EAM (force field) run on Au2Ag3Cu3 (P4mm) finished: volume = 15 Å³ per atom
MACE-MPA-0 (machine-learned potential) run on cubic BZO finished: volume = 15 Å³ per atom [experiment: volume = 14.73 Å³/atom (diffraction)]
PBEsol run on CaMnF4 (I4/mcm) finished: density = 3.745 g/cm³, mean distance to the nearest neighbour = 2.119 Å, lattice constant a = 5.344 Å, lattice constant c = 10.62 Å, mean distance from the Mn site to its 4 nearest neighbours = 2.077 Å
LDA run on 3R-tungsten disulphide (R3m), under an applied pressure of 1.5 GPa finished: lowest optical phonon at the zone centre (negative if imaginary) = 303.7 cm⁻¹
PBE+D3(BJ) run on TaWSe4 (P-6m2) finished: volume = 21 Å³ per atom
PBE run on tetragonal barium titanium oxide finished: calculated band gap = 1.9 eV [experiment: band gap = 3.2 eV (tetragonal)]
GFN1-xTB (tight binding) run on Nb (Im-3m), at 2 GPa finished: volume = 19 Å³ per atom [experiment: Nb (Im-3m) at ambient pressure: volume = 17.98 Å³/atom (diffraction)]
PBE+D3(BJ) run on SnPtSe4 (C2/m) finished: volume = 23 Å³ per atom
r2SCAN run on orthorhombic copper germanium selenide, biaxially strained by -1.5% in the (001) plane, cell otherwise fixed finished: density of states within about 0.2 eV of the Fermi level = 0.112 states/eV per atom, energy relative to the unstrained cell = 5.008 meV/atom, mean in-plane stress, positive in tension = -2.381 GPa
PBEsol run on PtZr (Pm-3m) finished: density of states within about 0.2 eV of the Fermi level = 0.982 states/eV per atom, mean Fermi velocity = 5.727 10⁵ m/s
PBE run on RbCu4S3 (P4/mmm) finished: volume = 18 Å³ per atom
SevenNet-0 (machine-learned potential) run on RbAgO (I4/mmm) finished: energy of formation = -0.8 eV per atom